DFT results

Crystal	Symmetry	Method	Remark	Result	experiment
ordered WGe0.5Si0.5	#187	DFT (LDA)	doubtful: it includes the strain energy of another functional's geometry	ΔE_f 0.00 eV atom⁻¹	-
Ge2MoZr	#166	DFT (r2SCAN)	-	ΔE_f -0.20 eV atom⁻¹	-
In2PN	P-4m2	DFT (LDA)	-	atomic volume 19.4 Å3/atom	-
CuIn2	#164	SCAN	doubtful	avg. Fermi velocity v_F 10.99 10⁵ m/s	-
B2 RuTi	#221	AM05	-	elastic modulus C44 95.81 GPa; direction-averaged ω_p 5.005 eV; direction-averaged resistivity scaling figure of merit (ρ_0λ) 14.38 10⁻¹⁶ Ω m²; Poisson's ratio ν_H in the Hill approximation 0.282; v_L (polycrystal) 6.682 km/s; shear sound speed (polycrystalline) 3.680 km/s	-
Al2NbRu	#119	DFT (PBEsol)	-	elastic modulus C13 158.8 GPa; elastic modulus C33 217.6 GPa; elastic modulus C44 61.39 GPa; direction-averaged ω_p 3.944 eV; Drude plasma frequency for light polarized in the basal plane 2.784 eV; free-carrier plasma energy in the c direction 5.583 eV	-
Al3N2P	#36	DFT (PBEsol)	-	mean interatomic distance between phosphorus and its 4 nearest neighbouring atoms 2.352 Å	-
ordered Cs0.25Rb0.75Cl	#221	DFT (PBEsol)	-	shear sound speed (polycrystalline) 1.614 km/s; Debye temperature Θ_D from the average sound velocity 161.2 K	-
AuIn2	#225	DFT (r2SCAN)	-	electron-phonon coupling constant λ 0.406; electron mean free path at 300 K 15.28 nm	-
InAlO3	R3m	PW91	-	calculated bandgap energy 1.90 eV	-
OsTe2	Pa-3	DFT (PBEsol)	-	v_L (polycrystal) 4.942 km/s; shear sound speed (polycrystalline) 2.909 km/s; Debye temperature Θ_D from the average sound velocity 343.7 K	-
ClKO3 phase II	#160	DFT (PBEsol)	without LO-TO splitting	maximum zone-center phonon frequency (no LO-TO splitting) 924 cm^-1	ClKO3 (P21/m): highest zone-centre phonon 982 cm⁻¹ (Raman)